Computed values

Measurements on AgInSe2 (I-42d) find a volume of 27.00 Å³/atom (diffraction). Within MACE-MPA-0 (machine-learned potential), AgInSe2 (R3m) is found to have a mean atomic volume of 29.2 Å³ per atom.